When MnIrBa2O6 [Fm-3m, No. 225] is calculated with DFT-r2SCAN, the largest spin moment on one atom is 3.469 μB.
We ran DFT-PBEsol on Pt on the Ni site (PtNi) (next to 6 Cu and 6 Ni) in Al2Cu3Ni [P3m1, No. 156] (dopant: Pt, 25%) (remark: doubtful) and found that its largest spin moment on one atom is 0.276 μB.
We ran DFT-PBEsol on the CuPbF4 (010) surface [C2/m, No. 12] (8.6 Å thick layer) and found that its largest spin moment on one atom is 0.685 μB.
When Rb2RhCo2S4 [Fmmm] is calculated with DFT (LDA), the largest spin moment on one atom is 1.026 μB.
We ran DFT-r2SCAN on SrReF6 [Fm-3m] and found that its largest spin moment on one atom is 1.781 μB.
When the VTaNa2Se4 (11-20) surface [P-6m2, No. 187] (8.6 Å thick layer) is calculated with DFT-PBEsol (remark: doubtful), the largest spin moment on one atom is 0.951 μB.
When the AlRuCrHf (110) surface [F-43m, No. 216] (19.8 Å thick layer) is calculated with mBEEF, the largest spin moment on one atom is 3.573 μB.
When the Al6CuCo5 (010) surface [Cmmm, No. 65] (6.1 Å thick layer) is calculated with vdW-DF2, the largest spin moment on one atom is 0.000 μB.
When a free-standing 2D crystal of CrPS3Te [C2/m, No. 12] (2-layer slab) is calculated with mTASK, the largest spin moment on one atom is 3.451 μB.
When WCuBa2O6 [I4/mmm, No. 139] is calculated with r²SCAN+rVV10, the largest spin moment on one atom is 0.714 μB.
When the MoVF6 (10-10) surface [R-3, No. 148] (7.4 Å thick layer) is calculated with r²SCAN+rVV10, the largest spin moment on one atom is 1.963 μB.
We ran vdW-DF2 on the NiMg4O5 (100) surface [C2/m, No. 12] (4.3 Å thick layer) and found that its largest spin moment on one atom is 0.885 μB.
When the neutral H interstitial (H_i) in ScGe2TaO8 [I-4m2, No. 119] (calculated in a cell of 24 atoms) is calculated with DFT-HSE06 (remark: doubtful: differences from other cells or methods may come from unequal k-meshes, smearings or other settings), the largest spin moment on one atom is 0.488 μB.
When a (110) slab of CrCs2F6 (~13 Å thick, outermost F replaced by Cl) is calculated with DFT-r2SCAN, the largest spin moment on one atom is 1.764 μB.
We ran DFT-r2SCAN on FeRbCs2F6 [Fm-3m, No. 225] and found that its largest spin moment on one atom is 4.174 μB.
When Li on the Cu site (LiCu) in MnCu6O8 [I4/mmm, No. 139] (1/12 substitution) is calculated with DFT-PBEsol (remark: doubtful: the result may have an error that comes from the set-up or the analysis), the largest spin moment on one atom is 3.077 μB.
We ran DFT-r2SCAN on the (11-20) surface of SrRuOsO6 [P312] (5.3 Å film) and found that its largest spin moment on one atom is 0.504 μB.
Measurements on NiLa2O4 (Cmce) find an ordered moment of 1.7 μB (for Ni, roughly, by neutron diffraction). When LTO NiLa2O4 is calculated with DFT-HSE06, the largest spin moment on one atom is 1.709 μB.
We ran HSEsol on the (10-10) surface of WTi2O6 [P-31m] (17.2 Å film) and found that its largest spin moment on one atom is 0.691 μB.
When the DyNaSe2 (11-20) surface [R-3m, No. 166] (4.1 Å thick layer) is calculated with SCAN+rVV10, the largest spin moment on one atom is 4.926 μB.
We ran DFT-r2SCAN on Cu3CaO4 [Cmmm, No. 65] and found that its largest spin moment on one atom is 0.573 μB.
We ran r²SCAN+rVV10 on RuCaO4 [I41/amd, No. 141] and found that its largest spin moment on one atom is 0.889 μB.
Experiment gives MnYbSb2 (orthorhombic Pnma) an ordered moment of 3.17 μB (single crystal, for Mn, single-crystal neutron diffraction). We ran DFT-r2SCAN on MnYbSb2 [P4/nmm, No. 129] and found that its largest spin moment on one atom is 4.045 μB.
When S on the Br site (SBr) in K2PtBr4 (potassium tetrabromoplatinate(II)) [P4/mmm, No. 123] (1/16 substitution) is calculated with r²SCAN+D3(BJ) (remark: doubtful: the result may have an error that comes from the set-up or the analysis), the largest spin moment on one atom is 0.385 μB.
When RhSeSO8 [Cm] is calculated with r²SCAN+D3(BJ), the largest spin moment on one atom is 0.564 μB.
When Cr2Sr3O8 [C2, No. 5] is calculated with DFT-HSE06, the largest spin moment on one atom is 0.831 μB.
When a neutral K vacancy in KVCl6 [F-43m] (32-atom cell) is calculated with r²SCAN-L, the largest spin moment on one atom is 0.049 μB.
When ReCoSr2O6 [P21/c, No. 14] is calculated with WC (remark: not the ground state), the largest spin moment on one atom is 2.314 μB.
When the (100) surface of Mg2MnSe3 [Imm2] (8.4 Å film) is calculated with optPBE-vdW (remark: not the ground state), the largest spin moment on one atom is 4.295 μB.
We ran DFT-PBEsol on a neutral Lu interstitial in Ra2LuSbO6 [Fm-3m] (30-atom cell) and found that its largest spin moment on one atom is 0.072 μB.
We ran DFT-r2SCAN on FeGa3Cu4S8 [C2, No. 5] and found that its largest spin moment on one atom is 3.611 μB.
We ran DFT-r2SCAN on LuSr11O24 [Amm2, No. 38] and found that its largest spin moment on one atom is 0.430 μB.